Q: What does HSE06 give for BiAuRb2 [Cmcm]?
A: The formation energy is -0.46 eV/atom.

Task: estimate the r²SCAN result for wurtzite ZnS [P63mc] (+2.25% shear strain between [1-100] and [0001]) (remark: without LO-TO splitting).
Answer: highest zone-center phonon frequency 339 cm-1
Experimentally, unstrained ZnS (F-43m) has a highest zone-centre phonon of 277 cm⁻¹ (Raman scattering at room temperature).

Task: estimate the HSE06 result for Al2Zn3S5Se [R3] (-1.5% isotropic strain within the (0001) plane).
Answer: calculated band gap 3.56 eV

Task: estimate the r²SCAN result for Hf2Se3Te [P3m1] ([1-100] axis strained uniaxially by -0.75%).
Answer: calculated band gap 0.00 eV